Calculated properties

Within GGA-PBE, tetragonal TbCoGa5 [No. 123] (+1.2% biaxial strain in the (100) plane) is found to have a V/N of 17.8 A^3/atom.
Within GGA-PBEsol, hexagonal IrCo3 [No. 187] (-1% biaxial strain in the (0001) plane) is found to have a V/N of 11.4 A^3/atom.
Experimentally, unstrained CaNb2O6 (Pbcn) has a volume of 12.41 Å³/atom (diffraction). columbite-type calcium metaniobate (-0.75% biaxial strain in the (001) plane) was studied in DFT-LDA, where its V/N equals 11.9 A^3/atom.
Within r2SCAN meta-GGA, rhombohedral Zr6CN3 [No. 146] (-1.5% biaxial strain in the (0001) plane) is found to have a V/N of 14.4 A^3/atom.
Within r2SCAN meta-GGA, cubic In2AuSb [No. 216] is found to have a V/N of 24.4 A^3/atom.
Within GGA-PBEsol, monoclinic Ge4WPbO8 [No. 10] is found to have a V/N of 15.9 A^3/atom.
Within GGA-PBEsol, cubic AlB3P4 [No. 215] is found to have a V/N of 13.7 A^3/atom.
In the lab, Fe2PO5 (I41/amd) shows a volume of 11.13 Å³/atom (17 K, diffraction). Within MACE-MPA-0 (machine-learned potential), β-Fe2PO5 [I41/amd] is found to have a V/N of 11.7 A^3/atom.
orthorhombic SnZrNb2O8 [No. 25] was studied in SevenNet-0 (machine-learned potential), where its V/N equals 12.0 A^3/atom.
tetragonal Ti2AgCu [No. 99] (-0.75% biaxial strain in the (001) plane) was studied in EAM (force field) (remark: doubtful: it relaxed to a cell whose proportions differ from the given one's by over 8%), where its V/N equals 16.4 A^3/atom.
Within r2SCAN meta-GGA, rhombohedral ordered Ta0.5Nb0.5W2.5Mo0.5 [No. 160] (+0.8% biaxial strain in the (0001) plane) is found to have a V/N of 16.5 A^3/atom.
Ca3GeS [Imma] (-3% uniaxial strain along [010]) was studied in GGA-PBEsol, where its V/N equals 27.0 A^3/atom.
Within GGA-PBEsol, TiNi2Zn [Fm-3m] is found to have a V/N of 12.1 A^3/atom.
YRe2SiC [Cmcm] (+0.5% uniaxial strain along [001]) was studied in SevenNet-0 (machine-learned potential), where its V/N equals 15.8 A^3/atom.
Within SevenNet-l3i5+D3(BJ) (machine-learned potential), trigonal ordered In0.75Ga0.25Te0.5Se0.5 [No. 156] (-0.8% uniaxial strain along [11-20]) is found to have a V/N of 31.3 A^3/atom.
tetragonal ordered CdS0.5Se0.5 [No. 115] (-1% uniaxial strain along [100]) was studied in PBEsol+D3, where its V/N equals 26.0 A^3/atom.
Within LAK, orthorhombic ScPb2NbO6 [No. 38] (+2% biaxial strain in the (001) plane) is found to have a V/N of 14.9 A^3/atom.
Within optB88-vdW, MoSeTe [P-6m2] (+2.25% uniaxial strain along [1-100]) is found to have a V/N of 24.6 A^3/atom.
CdCl2-type cadmium dibromide was studied in PBE+D3(BJ), where its V/N equals 29.0 A^3/atom.
trigonal WAlN2 [No. 156] (+1.5% biaxial strain in the (0001) plane) was studied in GGA-PBE, where its V/N equals 11.5 A^3/atom.
Ti3Ta5C4 [P3m1] was studied in GGA-PBEsol, where its V/N equals 13.1 A^3/atom.
Within SevenNet-l3i5 (machine-learned potential), tetragonal barium iron tantalate [No. 123] is found to have a V/N of 13.9 A^3/atom.
Fe2SSe [P-6m2] was studied in GGA-PBEsol, where its V/N equals 12.7 A^3/atom.
In2AlGaAs4 [Pm] was studied in GGA-PBE, where its V/N equals 26.4 A^3/atom.
Experiment gives ZnO (P63mc) a volume of 11.80 Å³/atom (diffraction). body-centered tetragonal zinc monoxide was studied in PET-MAD-S 1.6+D3(BJ) (machine-learned potential), where its V/N equals 12.2 A^3/atom.
tetragonal FeCo2Pd [No. 123] was studied in DFT-LDA, where its V/N equals 11.4 A^3/atom.
Within r2SCAN meta-GGA, monoclinic ordered SnGe0.5Si1.5N4 [No. 6] (-1.2% uniaxial strain along [001]) is found to have a V/N of 12.3 A^3/atom.
orthorhombic TiW [No. 65] was studied in CHGNet 0.3.0 (machine-learned potential), where its V/N equals 16.2 A^3/atom.
Within DFT-LDA, rhombohedral ordered SnSi1.5Ge0.5C2 [No. 160] is found to have a V/N of 14.4 A^3/atom.
monoclinic selenium disulphide [No. 5] (-2% biaxial strain in the (010) plane) was studied in DFT-LDA, where its V/N equals 20.9 A^3/atom.
Within MACE-MPA-0 (machine-learned potential), Li3Mn3SbO8 [C2/m] (+3.6% biaxial strain in the (001) plane) is found to have a V/N of 11.8 A^3/atom.
Within PET-OMat-S (machine-learned potential), orthorhombic ordered WSi0.5Ge1.5 [No. 38] is found to have a V/N of 15.0 A^3/atom.